Task: estimate the r²SCAN+U with independent particles and HSE06's gap, where absorption reaches 1 per μm result for rocksalt manganous oxide in Fm-3m, no. 225 (using the r2SCAN+U-optimized structure) (remark: by direct transitions alone, 0.79 eV above the indirect gap).
Answer: calculated E_g^opt 3.70 eV
Measurements on it find a band gap of 3.6 eV.

Q: What does r²SCAN with independent particles and HSE06's gap, where absorption reaches 1 per μm give for orthorhombic Na3VB6O13 in P2_12_12_1, no. 19 (using the r²SCAN-relaxed structure)?
A: The calculated E_g^opt is 5.17 eV.

Task: estimate the r²SCAN+rVV10 with independent particles and HSE06's gap, where absorption reaches 1 per μm result for triclinic Hg7InS6Cl5 in P-1, no. 2 (geometry from r2SCAN plus rVV10 nonlocal correlation).
Answer: calculated E_g^opt 2.97 eV
As measured, Hg7InS6Cl5 (triclinic) has a band gap of 2.54 eV.

Task: estimate the r²SCAN+rVV10 with independent particles and HSE06's gap, where absorption reaches 1 per μm result for orthorhombic barium yttrium indium telluride Ba2YInTe5 in Cmc2_1, no. 36 (geometry from r2SCAN plus rVV10 nonlocal correlation).
Answer: calculated E_g^opt 1.53 eV
In experiments on Ba2YInTe5 (Cmc21), the band gap is 1.36 eV (powder, diffuse reflectance).

Q: What does r²SCAN+rVV10 with independent particles and HSE06's gap, where absorption reaches 1 per μm give for monoclinic Ba6BiB3S12 in P2_1/c, no. 14 (geometry from r2SCAN plus rVV10 nonlocal correlation)?
A: The calculated E_g^opt is 3.52 eV.

Q: What does G0W0 and the Wannier-Mott model, for the lowest exciton, which may be dark or indirect give for trigonal Cs3Sb2Br9 (caesium antimony bromide) in P-3m1, no. 164 (geometry from r2SCAN plus rVV10 nonlocal correlation) (remark: with the binding by the Wannier–Mott model)?
A: The calculated E_g^opt is 2.98 eV.
As measured, it has an optical gap of 2.66 eV (powder, exciton absorption peak).

Task: estimate the r²SCAN with independent particles and r²SCAN's gap, where absorption reaches 1 per μm result for perovskite potassium tantalum oxide (using the r²SCAN-relaxed structure) (remark: by direct transitions alone, 0.66 eV above the indirect gap).
Answer: calculated E_g^opt 3.28 eV
In experiments on it, the band gap is 3.6 eV (perovskite).

Q: What does r²SCAN with independent particles and G0W0's gap, where absorption reaches 1 per μm give for cubic barium difluoride in Fm-3m, no. 225 (using the r²SCAN-relaxed structure) (remark: by direct transitions alone, 0.12 eV above the indirect gap)?
A: The calculated E_g^opt is 10.57 eV.
In the lab, it shows a band gap of 10.59 eV.